Computed values

L1₁-ordered PtCu; EAM (force field); isotropic shear modulus μ (Hill approximation): 49.83 GPa; E_VRH: 137.5 GPa; stiffness matrix element C11: 289.5 GPa; stiffness matrix element C12: 167.3 GPa; stiffness matrix element C13: 130.8 GPa; stiffness matrix element C33: 278.1 GPa
V4Re (I4/m); PBEsol; electronic density of states near the Fermi level (within about 0.2 eV): 1.082 states/eV per atom
BaPdPO₆ (P312, #149); r2SCAN; stiffness matrix element C44: 37.75 GPa; Poisson's ratio (Voigt–Reuss–Hill average): 0.321; polycrystalline longitudinal sound velocity: 5.960 km/s; transverse elastic wave velocity in the polycrystal: 3.058 km/s; θD from elastic constants: 428.0 K
WRuCu (I4mm, #107); SG4; ΔEf: 0.2 eV per atom
ThCu₂As₂ (P-3m1, #164); MACE-MPA-0 (machine-learned potential); average volume per atom: 20 A^3/atom
Zr2Hf4TaMoGe4 (I4mm); PET-OMAD-S (machine-learned potential); bulk modulus K: 132 GPa
Rh₇Ag (Fm-3m, #225), +1.2% (001) biaxial strain; r²SCAN+rVV10; electronic density of states near the Fermi level (within about 0.2 eV): 1.463 states/eV per atom; ΔE vs. the undeformed cell: 4.284 meV/atom; mean in-plane stress σ∥ (positive = tensile): 4.032 GPa
AgC2N3 (Pnma), +1.2% biaxial strain in the (100) plane; r2SCAN; cell parameter a: 15.98 Å; unit-cell edge length b: 3.545 Å; lattice parameter c: 6.274 Å; ρ: 3.249 g/cm^3; average nearest-neighbor distance: 1.338 Å; smallest first-neighbour distance of nitrogen: 1.171 Å [expt.: AgC2N3 (Pnma): a = 16.133, b = 3.612, c = 5.983 Å (diffraction, on the paper's own axes)]